According to PET-OMat-S+D3(BJ) (machine-learned potential), Bi₂Te₃ (bismuth telluride) (space group R-3m) (+1.5% biaxial strain in the (0001) plane) has a strain energy of 2.472 meV/atom and a ⟨σ_∥⟩ (tension positive) of 0.778 GPa.

At the SevenNet-l3i5 (machine-learned potential) level, MgAlSi (space group P4/nmm) shows a bulk modulus B_0 of 59 GPa.

At the MACE-MPA-0 (machine-learned potential) level, AlInGa₂O₆ (aluminum indium gallium oxide) (space group R3) (remark: without LO-TO splitting) shows a highest Γ-point phonon frequency of 644 cm⁻¹.

At the GFN1-xTB (tight binding) level, 4H-SiC (space group P63mc) (-1% biaxial strain in the (11-20) plane) shows a volume of 11.1 A^3/atom. Experimentally, unstrained SiC (R3m) has a volume of 10.34 Å³/atom (diffraction).

According to rev-vdW-DF2, the La-Ag-Al compound LaAgAl₃ (space group I4mm) (on the lattice of LaCuAl3) has a computed electronic band gap of 0.00 eV.

At the SCAN level, BiVSe₄ (bismuth vanadium selenide) (space group Cm) shows a DOS within ~0.2 eV of E_F of 0.392 states/eV per atom.

At the GGA-PBEsol level, the Li-Zn-Au-Sn compound LiZnAuSn (space group F-43m) (at 6 GPa) shows a computed electronic band gap of 0.00 eV.

According to MACE-MPA-0 (machine-learned potential), AgAlTe₂ (silver aluminum telluride) (space group R3m) has a volume of 32.0 A^3/atom. Experimentally, AgAlTe2 (I-42d) has a volume of 29.31 Å³/atom (diffraction).

At the GGA-PBE level, cubic O₃SnSr (space group Pm-3m) shows a bulk modulus B_0 of 141 GPa.

At the PBE+D3(BJ) level, ordered InSe₀.₅S₀.₅ (space group P-6m2) (+1% biaxial strain in the (0001) plane) shows a volume of 28.0 A^3/atom.

At the HSE06@PBE level, a 2D sheet of BrMoTe₄ (+2% uniaxial strain in its plane, at right angles to a shortest lattice vector) shows a conduction band minimum below the vacuum level of 3.75 eV.

At the r²SCAN level, CNNb₂Ti₄ (space group P-3m1) shows a crystallographic density D_x of 5.916 g/cc, an average nearest-neighbor distance of 2.315 Å, an a of 2.980 Å, a lattice constant c of 14.72 Å and a mean distance between the niobium site and the 12 closest atoms of 3.002 Å.